First-principles data

Q: What does r2SCAN give for CuGe$_{4}$O$_{12}$Tb$_{2}$ (P$\bar{1}$, #2)?
A: The average volume per atom is 13.3 Å^3/atom.
In the lab, CuGe4O12Tb2 (P-1) shows a volume of 13.33 Å³/atom (diffraction).